DFT results

| Formula | Space group | System | Functional | Remark | Result | experiment |
|---|---|---|---|---|---|---|
| 2H-tungsten(IV) telluride | - | +0.8% (0001) biaxial strain | HSE06 | - | calculated minimum direct band gap 1.245 eV | - |
| GaPO₄ (gallium(III) phosphate) | I4̄ | +1.5% strain applied along the [110] axis | HSE06 | - | calculated minimum direct band gap 7.007 eV; strain energy 0.156 meV per atom; σ (uniaxial, tension positive) 0.556 GPa | unstrained GaPO4 (P3121): band gap 7.1 eV |
| Ag₂PbZrS₂Se₂ | C2 | - | HSE06 | doubtful: it relaxed to a cell whose proportions differ from the given one's by over 8% | calculated minimum direct band gap 1.992 eV; directionally averaged hole effective mass (harmonic mean) 0.581 m_e | - |
| AlSiP | R3m | +1.5% biaxial strain in the (11-20) plane | HSE06 | - | calculated minimum direct band gap 2.526 eV | - |
| AgCd₂AlTe₄ | I4̄2m | - | r2SCAN | - | calculated minimum direct band gap 1.389 eV | - |
| Ca₅MgSSe₅ | Cm | - | HSE06 | - | calculated minimum direct band gap 3.745 eV | - |
| Hg2Ge2P3As | C2 | - | revPBE0 | - | calculated minimum direct band gap 1.130 eV | - |
| 15R-ZnS | R3m | -0.8% biaxial strain in the (0001) plane | r2SCANh | - | calculated minimum direct band gap 3.465 eV | unstrained ZnS (β, F-43m): band gap 3.6 eV (0 K) |
| HgGeCl6 | R-3 | - | WC | - | calculated minimum direct band gap 1.266 eV | - |
| NaGaIn₂F₆ | R3̄m | - | DD-PBE0 | - | calculated minimum direct band gap 5.112 eV | - |
| AlBP₂ | P4̄m2 | +0.5% (001) biaxial strain | LDA | - | calculated minimum direct band gap 0.666 eV | - |
| CsMgAgSe₂ | Cmme | fixed CsMgAgS₂ cell | optPBE-vdW | - | calculated minimum direct band gap 2.306 eV | - |